Simulation summary

| crystal | space group | system | method | remark | atomic volume [Å³/atom] | measured |
|---|---|---|---|---|---|---|
| Nb3Sb | Pm-3n | at 9 GPa | r²SCAN | - | 17.6 | Nb3Sb (Pm-3n) at ambient pressure: volume = 18.24 Å³/atom (diffraction) |
| intermetallic PtAl | No. 141 | - | PBEsol | - | 14.4 | - |
| rock-salt SnSe | Fm-3m | - | LDA | - | 25.7 | volume = 27.27 Å³/atom (diffraction) |
| lead bromide (PbBr2) | No. 225 | - | PBE | - | 34.1 | PbBr2 (Pnma): volume = 30.34 Å³/atom (diffraction) |
| Al2AsSb | No. 115 | - | r²SCAN | - | 26.0 | - |
| Cd4Te3S | No. 215 | - | SCAN | - | 32.3 | - |
| CuAu-I-type Ga2AsSb | - | - | PBE | - | 26.9 | - |
| hcp osmium | - | at 6 GPa | r²SCAN | - | 13.8 | Os (P63/mmc) at ambient pressure: volume = 13.98 Å³/atom (diffraction) |
| magnesium zinc selenide MgZnSe2 | No. 115 | - | PET-OMAD-S (machine-learned potential) | - | 24.2 | - |
| gallium antimonide (GaSb) | - | - | PBE | - | 30.0 | - |
| intermetallic ScAu | No. 166 | - | LDA | - | 18.3 | ScAu (Pm-3m): volume = 19.14 Å³/atom (diffraction) |
| AlGa2 | Fm-3m | - | WC | - | 19.6 | - |
| Ge3Si | No. 156 | -1.5% biaxial strain in the (0001) plane | Tersoff (force field) | - | 21.4 | - |
| TaWGe4 | P4/mmm | - | PBE | - | 15.9 | - |
| Ti4CN3 | No. 123 | - | PBEsol | - | 9.4 | - |
| Ni2GeSi | No. 25 | - | MACE-MPA-0 (machine-learned potential) | doubtful | 12.4 | - |
| Au | Fm-3m | - | LDA | - | 16.5 | volume = 16.88 Å³/atom (293 K, diffraction) |
| CaNi2As2 | I4/mmm | - | PET-OMAD-S (machine-learned potential) | - | 16.1 | - |
| B1 titanium carbide | - | - | SCAN | - | 10.2 | volume = 10.13 Å³/atom (diffraction) |
| sodium oxide (Na2O) | No. 225 | - | PBEsol | - | 14.2 | volume = 14.25 Å³/atom (diffraction) |
| intermetallic Ru3Pt | No. 187 | - | PET-OMAD-S (machine-learned potential) | - | 13.7 | - |
| yttrium fluorosulfide (YSF) | No. 166 | - | PBEsol | - | 18.9 | YSF (P63/mmc): volume = 19.88 Å³/atom (diffraction) |
| BaAlSiH | No. 156 | -1.6% uniaxial strain along [0001] | PET-MAD-S 1.6 (machine-learned potential) | - | 20.9 | - |
| B2 ZrRu | Pm-3m | - | r²SCAN | - | 17.3 | volume = 17.21 Å³/atom (diffraction) |